[HSE12] TaIr in Pmma, no. 51, Pb_Ir (site 2 of 2), on 1 of 12 sublattice sites: density of states within about 0.4 eV of the Fermi energy = 0.542 states/eV per atom
[DFT-PBEsol] AgCu₃ in C2/m, no. 12, Pd_Cu (next to 4 Ag and 8 Cu), Pd doping level: 5.56%: density of states within about 0.4 eV of the Fermi energy = 0.302 states/eV per atom
[DFT-r2SCAN] ScTi₃ in P6₃/mmc, no. 194, Hf_Sc, on 1 of 6 sublattice sites: density of states within about 0.4 eV of the Fermi energy = 1.087 states/eV per atom
[BEEF-vdW] AgCu₂ in I4/mmm, no. 139: density of states within about 0.4 eV of the Fermi energy = 0.279 states/eV per atom
[DFT-r2SCAN] YRuO₃ in Pnma, no. 62: density of states within about 0.4 eV of the Fermi energy = 0.361 states/eV per atom, spin polarization ratio near the Fermi energy = -73.25 %, maximum local spin moment = 0.671 μ_B [experiment: ordered moment = 0.33 μB (for Ru, 1.7 K, neutron powder diffraction)]
[r²SCAN+D3(BJ)] Pt₂In₃ in P-3m1, no. 164, Mo_In (6-fold site), on 1 of 18 sublattice sites: density of states within about 0.4 eV of the Fermi energy = 0.292 states/eV per atom, spin polarization ratio near the Fermi energy = 11.44 %, total spin moment per cell = 3.111 μ_B, maximum local spin moment = 2.481 μ_B
[DFT-r2SCAN] ordered TaW₀.₅Mo₀.₅ in Fm-3m, no. 225: density of states within about 0.4 eV of the Fermi energy = 0.734 states/eV per atom
[DFT (LDA)] Ba₂SrAu₆ in P-31m, no. 162 (remark: doubtful: the average over energy may be far from the value at the Fermi level itself, and can even change the other way): density of states within about 0.4 eV of the Fermi energy = 0.338 states/eV per atom
[DFT-PBEsol] CaPt₂AuO₆ in C2/m, no. 12: density of states within about 0.4 eV of the Fermi energy = 0.281 states/eV per atom
[r²SCAN+rVV10] TiVAl2 in I4/mmm, neutral Ti-on-V antisite, 36-atom cell: density of states within about 0.4 eV of the Fermi energy = 0.637 states/eV per atom
[DFT-r2SCAN] NpOSe in P4/nmm, no. 129, V_Se×, 24 atoms per supercell (remark: doubtful): density of states within about 0.4 eV of the Fermi energy = 0.522 states/eV per atom, spin polarization ratio near the Fermi energy = 99.73 %
[r²SCAN+rVV10] V₆FeIr in Pm-3, no. 200: density of states within about 0.4 eV of the Fermi energy = 0.707 states/eV per atom
[AM05] Pt3AgZn2 in P4/mmm: density of states within about 0.4 eV of the Fermi energy = 0.305 states/eV per atom
[HSEsol] Ti4SiN2 in Cmcm, neutral Ti-on-Si antisite, 42-atom cell: density of states within about 0.4 eV of the Fermi energy = 0.404 states/eV per atom
[HISS] CaMg₂Zn₉ in C2/m, no. 12, V_Zn× (site 2 of 3), 36 atoms per supercell: density of states within about 0.4 eV of the Fermi energy = 0.236 states/eV per atom
[rev-vdW-DF2] Pd₃NiSi₄ in Pm, no. 6, Ni_Pd× (site 3 of 3), 32 atoms per supercell: density of states within about 0.4 eV of the Fermi energy = 0.306 states/eV per atom
[DFT-PBEsol] Ta₄N₅ in I4/m, no. 87, Se_N (5-fold site), on 1 of 20 sublattice sites: density of states within about 0.4 eV of the Fermi energy = 0.218 states/eV per atom
[DFT-r2SCAN] Pd3CuO6 in Cmmm, neutral Pd vacancy (4-fold site), 30-atom cell: density of states within about 0.4 eV of the Fermi energy = 0.510 states/eV per atom
[DFT-PBEsol] CoZnSb in F-43m, no. 216: density of states within about 0.4 eV of the Fermi energy = 0.738 states/eV per atom
[DFT-HSE06] Ti3NbC2N2 in Pm, Sb substituting for Nb (next to 4 C and 2 N), 1 in 4: density of states within about 0.4 eV of the Fermi energy = 0.282 states/eV per atom
[rev-vdW-DF2] AlB2-type NbB₂: density of states within about 0.4 eV of the Fermi energy = 0.320 states/eV per atom
[SOGGA] Ra2LuMoO6 in Fm-3m, neutral Lu-on-Ra antisite, 40-atom cell: density of states within about 0.4 eV of the Fermi energy = 0.423 states/eV per atom
[DFT-r2SCAN] NiPt in C2/m, no. 12: density of states within about 0.4 eV of the Fermi energy = 1.054 states/eV per atom, spin polarization ratio near the Fermi energy = -56.15 %, maximum local spin moment = 0.939 μ_B [experiment: Ni0.5Pt0.5 (alloy, Fm-3m): ordered moment = 0.28 μB (for Ni, magnetic diffuse neutron scattering)]
[DFT-HSE06] Hf₃TaRu₄ in P4/mmm, no. 123, V_Ru× (14-fold site), 32 atoms per supercell (remark: doubtful): density of states within about 0.4 eV of the Fermi energy = 0.278 states/eV per atom
[DFT-HSE06] Ni₃In in P6₃/mmc, no. 194, Cd_In, on 1 of 6 sublattice sites: density of states within about 0.4 eV of the Fermi energy = 0.265 states/eV per atom, spin polarization ratio near the Fermi energy = -12.93 %, maximum local spin moment = 0.802 μ_B
[rev-vdW-DF2] TiMo₂RuN₄ in P-3m1, no. 164, B_N (next to 3 Mo and 3 Ru), on 1 of 16 sublattice sites: density of states within about 0.4 eV of the Fermi energy = 0.573 states/eV per atom
[rev-vdW-DF2] L12 PdCu₃, Ru_Cu, on 1 of 24 sublattice sites: density of states within about 0.4 eV of the Fermi energy = 0.459 states/eV per atom, spin polarization ratio near the Fermi energy = -2.33 %, maximum local spin moment = 0.561 μ_B
[DFT-PBEsol] CaAl₂Si₂ in P6₃/mmc, no. 194, V_Ca×, 30 atoms per supercell: density of states within about 0.4 eV of the Fermi energy = 0.268 states/eV per atom
[DFT-HSE06] Y₃TiGa₁₂ in P4/mmm, no. 123: density of states within about 0.4 eV of the Fermi energy = 0.351 states/eV per atom
[HISS] Mg₇CuO₈ in P4/mmm, no. 123: density of states within about 0.4 eV of the Fermi energy = 0.072 states/eV per atom
[DFT-HSE06] MgSn₃ in I4/mmm, no. 139, Bi_Sn (site 2 of 2), on 1 of 24 sublattice sites: density of states within about 0.4 eV of the Fermi energy = 0.451 states/eV per atom
[SG4] BaIrGe3 in I4mm: density of states within about 0.4 eV of the Fermi energy = 0.385 states/eV per atom